Computed values

compound, symmetry, theory, result, measured
γ-CuI, -, DFT (r2SCAN), E_hull (compound itself excluded from the hull) 22 meV per atom, -
Sr2Cu3O5, Cmmm, "r2SCAN+DMFT at 600 K, paramagnetic", DMFT-calculated electronic gap of the paramagnet 0.0 eV, -
Ti4Ni2O, Fd-3m, DFT (r2SCAN), mean atomic volume 12.8 Å^3/atom, volume = 12.98 Å³/atom (diffraction)
YAlO3, Pnma, DFT (r2SCAN), ρ_calc 5.35 g/cm3; E_hull (compound itself excluded from the hull) -2 meV per atom; cohesive energy 6.88 eV atom⁻¹, density = 5.35 g/cm³ (orthorhombic perovskite)